Calculations on hexagonal RbMgF3 (P63/mmc) with r²SCAN + spin-orbit coupling yield a r2SCAN+SOC band gap of 8.00 eV. Calculations on CsSnBrCl2 (I4/mcm) with r²SCAN + spin-orbit coupling yield a r2SCAN+SOC band gap of 0.72 eV. In experiments on CsSnBrCl2 (alloy, Pm-3m), the band gap is 2.42 eV (diffuse reflectance). With r²SCAN + spin-orbit coupling, we obtain for K3BiP2S8 (P212121) a r2SCAN+SOC band gap of 1.79 eV. With r²SCAN + spin-orbit coupling, we obtain for GaSbO4 (I41md) a r2SCAN+SOC band gap of 1.73 eV. With r²SCAN + spin-orbit coupling, we obtain for CaBi2O4 (C2/c) a r2SCAN+SOC band gap of 2.91 eV. With r²SCAN + spin-orbit coupling, we obtain for Ba2Ag2SeS2 (C2/m) a r2SCAN+SOC band gap of 1.41 eV. Calculations on BiInV2O8 (P-3m1) with r²SCAN + spin-orbit coupling yield a r2SCAN+SOC band gap of 2.63 eV. Calculations on ScInF6 (R-3) with r²SCAN + spin-orbit coupling yield a r2SCAN+SOC band gap of 6.90 eV. Calculations on RbTlCr2O8 (P-3) with r²SCAN + spin-orbit coupling yield a r2SCAN+SOC band gap of 2.42 eV. With r²SCAN + spin-orbit coupling, we obtain for AgGaPoSe (I212121) a r2SCAN+SOC band gap of 0.00 eV. With r²SCAN + spin-orbit coupling, we obtain for CuSn2TeS3 (R-3m) a r2SCAN+SOC band gap of 0.18 eV. Calculations on CaBiSbO6 (P-31c) with r²SCAN + spin-orbit coupling yield a r2SCAN+SOC band gap of 2.23 eV. Calculations on YSe2 (Immm) with r²SCAN + spin-orbit coupling yield a r2SCAN+SOC band gap of 0.39 eV. Calculations on SrCa3S4 (P4/mmm) with r²SCAN + spin-orbit coupling yield a r2SCAN+SOC band gap of 2.80 eV. Calculations on PtC10N2H10Cl4 (C2/m) with r²SCAN + spin-orbit coupling yield a r2SCAN+SOC band gap of 0.74 eV. Calculations on InAl3Te4 (P63mc) with r²SCAN + spin-orbit coupling yield a r2SCAN+SOC band gap of 1.00 eV.